DFT results

We ran r2SCAN on trigonal Ge2La6S14Zn (#143) and found that its no is 2.553 and its refractive index for polarisation parallel to the c-axis is 2.562.
We ran r2SCAN on NaGe2N3 (Cmc21) and found that its na is 2.212, its refractive index nb (E ∥ b) is 2.123 and its refractive index for polarisation parallel to the c-axis is 2.144.
We ran r2SCAN on tetragonal Ba2HfO6Ti (#99) and found that its no is 2.207 and its refractive index for polarisation parallel to the c-axis is 2.136.
When orthorhombic GePtSe (#29) is calculated with r2SCAN, the na is 4.367, the refractive index nb (E ∥ b) is 4.361 and the refractive index for polarisation parallel to the c-axis is 4.398.
We ran r2SCAN on orthorhombic O6ScY3 (#36) and found that its na is 1.994, its refractive index nb (E ∥ b) is 1.988 and its refractive index for polarisation parallel to the c-axis is 2.044.
When monoclinic O11SrTa2V2 (#8) is calculated with r2SCAN, the refractive index n for polarisation along θ = 1° from z, φ = 180° from x is 1.951, the refractive index n for polarisation along θ = 89° from z, φ = 0° from x is 2.087 and the refractive index nb (E ∥ b) is 2.090.
We ran r2SCAN and r2SCAN+rVV10 on rhombohedral InS (#160) and found that its no is 2.541 and its refractive index for polarisation parallel to the c-axis is 2.417.
We ran r2SCAN on monoclinic AlAs2LiO7 (#5) and found that its refractive index nb (E ∥ b) is 1.746, its refractive index n for polarisation along θ = 23° from z, φ = 0° from x is 1.747 and its refractive index n for polarisation along θ = 67° from z, φ = 180° from x is 1.768.
We ran r2SCAN on alpha-GaPO4 (P3121) and found that its no is 1.607 and its refractive index for polarisation parallel to the c-axis is 1.626. In the lab, GaPO4 (P3121) shows a refractive index of 1.599 (single crystal, in the basal plane) and a refractive index of 1.611 (single crystal, along c).
We ran r2SCAN on monoclinic B2BaO5Zn (#5) and found that its refractive index n for polarisation along θ = 13° from z, φ = 0° from x is 1.620, its refractive index n for polarisation along θ = 77° from z, φ = 180° from x is 1.724 and its refractive index nb (E ∥ b) is 1.740.
We ran r2SCAN on InGe2NbO8 (I-4m2) and found that its no is 2.092 and its refractive index for polarisation parallel to the c-axis is 2.212.
When tetragonal As4GeSiZn2 (#82) is calculated with r2SCAN, the no is 3.470 and the refractive index for polarisation parallel to the c-axis is 3.521.
We ran r2SCAN on hexagonal Se2W (#187) and found that its no is 3.624 and its refractive index for polarisation parallel to the c-axis is 2.105. When Se2W (P63/mmc) is measured, the refractive index is 3.99 (at 1550 nm, in the basal plane, spectroscopic ellipsometry) and the refractive index is 4.5.
When monoclinic Ag2CdSe3SiTe (#8) is calculated with r2SCAN, the refractive index nb (E ∥ b) is 2.747, the refractive index n for polarisation along θ = 49° from z, φ = 180° from x is 2.765 and the refractive index n for polarisation along θ = 41° from z, φ = 0° from x is 2.833.
When BiCu2AlSe4 (I-42m) is calculated with r2SCAN, the no is 3.212 and the refractive index for polarisation parallel to the c-axis is 2.924.
We ran r2SCAN on Sr7H12Cl2 (P-6) and found that its no is 1.910 and its refractive index for polarisation parallel to the c-axis is 1.887.